Simulation summary

cubic LiCaHfNbO6 in F-43m, #216
functional: MACE-MPA-0 (machine-learned potential)
formation energy from the elements: -3.0 eV/atom

cubic double perovskite ScPb2TaO6
functional: DFT-PBEsol
cell volume per atom: 13 A^3/atom

ilmenite-type MnGeO3, at 10 GPa
functional: DFT-PBEsol
conduction-band effective mass: 0.34 m_e

1T-TaSe2 in P-3m1, #164
functional: optB88-vdW
remark: without LO-TO splitting
highest Γ-point phonon frequency: 257 cm^-1

orthorhombic ordered InP0.25As0.5Sb0.25 in Amm2, #38
functional: vdW-DF-cx
remark: doubtful: it includes the strain energy of another functional's geometry
formation energy from the elements: -0.1 eV/atom

zinc-blende GaAs, +2% uniaxial strain along [111]
functional: DFT-PBE
energy relative to the unstrained structure: 3.406 meV atom⁻¹
uniaxial stress (tension positive): 2.258 GPa

α-Si3N4 in P31c, #159, +2.4% biaxial strain in the (0001) plane, other dimensions held
functional: DFT (LDA)
remark: doubtful
directionally averaged hole effective mass (harmonic mean): 1.299 m_e
energy relative to the unstrained structure: 20.02 meV atom⁻¹

cubic HfSiO4 in F-43m, #216
functional: MACE-MPA-0 (machine-learned potential)
VRH shear modulus G: 20.44 GPa
Hill-averaged Young's modulus: 57.65 GPa
elastic tensor component C11: 125.8 GPa
elastic tensor component C12: 97.02 GPa
elastic tensor component C44: 25.90 GPa
Poisson's ratio (Hill): 0.410
experimental value: HfSiO4 (I41/amd): Young's modulus = 297 GPa (powder, nanoindentation)

hexagonal CoS, on the lattice of CrS
functional: DFT-PBEsol
DOS within ~0.2 eV of EF: 0.919 states/eV per atom
average vF: 2.352 10⁵ m/s

trigonal ordered Cd0.5Zn0.5O in P3m1, #156, +1% biaxial strain in the (0001) plane
functional: DFT-PBE
lattice parameter a: 3.477 Å
cell parameter along the c axis: 5.649 Å
density: 5.889 g/cm³
mean distance to the closest neighbouring atom: 2.055 Å
min. O–1NN distance: 1.973 Å
longest O–neighbour distance in the first coordination sphere: 2.240 Å

GaAlO3 in Cm
functional: DFT-r2SCAN
computed Eg^dir: 4.048 eV
experimental value: GaAlO3 (alloy, R-3c): band gap = 6.45 eV (film, XPS energy-loss onset)

trigonal yttrium scandium gallium nitride (YScGaN3) in P3m1, #156
functional: SevenNet-l3i5 (machine-learned potential)
remark: without LO-TO splitting
highest Γ-point phonon frequency: 612 cm^-1